Computed values

We ran PET-MAD-S 1.6 (machine-learned potential) on a two-dimensional crystal of tantalum disulfide (both in-plane lattice constants changed by +0.8%) and found that its wavenumber of the lowest-lying optical phonon at the Brillouin zone centre (negative if imaginary) is 214.6 cm^-1. We ran HSE06@PBE on Al2GaInO6 (space group R3, no. 146) (uniaxial strain ε = +3% along [11-20]) and found that its calculated electronic band gap is 4.57 eV. We ran optB88-vdW on SSeW (space group P-3m1, no. 164) (remark: doubtful: it includes the strain energy of another functional's geometry) and found that its energy relative to the P-6m2 ordering is -3.154 meV per atom. We ran PET-MAD-S 1.6 (machine-learned potential) on strontium monosilicide (space group Cmcm, no. 63) and found that its volume is 27.7 Å³ per atom. Experiment gives SrSi (Cmcm) a volume of 27.64 Å³/atom (diffraction). When bcc molybdenum is calculated with r2SCAN, the D(E) averaged from about 0.2 eV below to about 0.2 eV above E_F is 0.564 states/eV per atom, the average Fermi velocity is 8.393 10⁵ m/s and the melting temperature is 2844 K. Experiment gives Mo (Im-3m) a melting point of 2610 °C (bcc, approximate). When GaIn2N4Y (space group I4/mmm, no. 139) is calculated with PBE (remark: doubtful: the gap is so narrow that the bands may be crossed or inverted), the calculated lowest direct bandgap is 0.508 eV. When Se8Sn3Zr (space group P-3m1, no. 164) (under biaxial strain of +1.5% in the (0001) plane, other dimensions fixed) is calculated with PBE0@PBE, the calculated electronic band gap is 1.47 eV. When hexagonal molybdenum phosphide (uniaxial [0001] strain of -2.4%, laterally clamped) is calculated with SevenNet-0 (machine-learned potential) (remark: without LO-TO splitting), the highest Γ-point phonon frequency is 365 cm^-1. Measurements on unstrained MoP (P-6m2) find a highest zone-centre phonon of 409 cm⁻¹ (single crystal, Raman at room temperature). When MnCoB2 (space group Pmn21) is calculated with PBE, the d_max from B to its first coordination shell is 1.820 angstrom. We ran revTPSS on gallium(II) sulfide (space group P6_3mc, no. 186) (remark: doubtful: it includes the strain energy of another functional's geometry) and found that its formation energy per atom is -0.64 eV/atom. As measured, GaS (P63/mmc) has a formation enthalpy of -209.3 kJ/mol (298 K). When anatase titanium dioxide (uniaxial strain ε = -2% along [110]) is calculated with PET-OMat-S+D3(BJ) (machine-learned potential) (remark: without LO-TO splitting), the highest Γ-point phonon frequency is 638 cm^-1. As measured, unstrained TiO2 (anatase, I41/amd) has a highest zone-centre phonon of 639 cm⁻¹ (powder, Raman). We ran PBE on ordered Mg0.5Zn0.5F2 (space group Cmmm, no. 65) and found that its bulk modulus B is 96 GPa. We ran PBE on ZrAlB4 (space group Pmmm) (+2% biaxial strain in the (001) plane, other dimensions held) and found that its average nearest-neighbor distance is 2.009 angstrom, its minimum distance from Zr to its nearest neighbors is 2.505 angstrom and its d_max from Zr to its first coordination shell is 2.532 angstrom. We ran PBE on In3Ni2 (space group P-3m1, no. 164) (under biaxial strain of +2% in the (0001) plane, other dimensions fixed) and found that its average nearest-neighbor distance is 2.664 angstrom, its minimum distance from Ni to its nearest neighbors is 2.651 angstrom and its d_max from Ni to its first coordination shell is 3.008 angstrom. When Ga3InS2Se2 (space group P3m1, no. 156) (1 GPa) is calculated with PET-OMAD-S+D3(BJ) (machine-learned potential), the volume is 22.1 Å³ per atom. When S7SeTaW3 (space group P3m1, no. 156) is calculated with PBE+D3(BJ), the volume is 18.0 Å³ per atom. We ran PBE on Cd6SeSTe4 (space group C222) and found that its volume is 33.3 Å³ per atom. When AlAs3GaIn (space group Cm, no. 8) (uniaxial [001] strain of +1%, laterally clamped) is calculated with PBEsol, the hole conductivity effective mass (directional harmonic mean) is 0.081 mₑ, the strain energy per atom is 0.686 meV per atom and the applied uniaxial stress (σ > 0 for tension) is 0.966 GPa. When KNiF3 (space group P4/mmm) (at 1.5 GPa) is calculated with PBEsol, the total magnetic moment per atom is 0.00 μ_B/atom. When Sb2WO6 (space group Aea2) (+1.5% biaxial strain in the (010) plane) is calculated with PBEsol, the a is 5.394 angstrom, the length of lattice vector b is 16.50 angstrom, the lattice constant c is 5.502 angstrom, the calculated density is 7.098 g/cm³, the average nearest-neighbor distance is 1.936 angstrom and the minimum distance from Sb to its nearest neighbors is 2.048 angstrom. Measurements on unstrained Sb2WO6 (tungstibite, P21212) find a density of 6.9 g/cm³ (single crystal). When In2PAs (space group R3m) is calculated with PBEsol (remark: without LO-TO splitting), the highest Γ-point phonon frequency is 301 cm^-1. When O5SnW (space group I4mm, no. 107) is calculated with vdW-DF-cx, the CBM effective mass is 0.87 mₑ. When GeHf4O16Si2Ti (space group P-4m2, no. 115) is calculated with PET-OMat-S (machine-learned potential) (remark: without LO-TO splitting), the highest Γ-point phonon frequency is 997 cm^-1. We ran PBE on Al4PAs3 (space group Pmm2) (-0.8% biaxial strain in the (001) plane) (remark: doubtful) and found that its hole conductivity effective mass (directional harmonic mean) is 0.270 mₑ.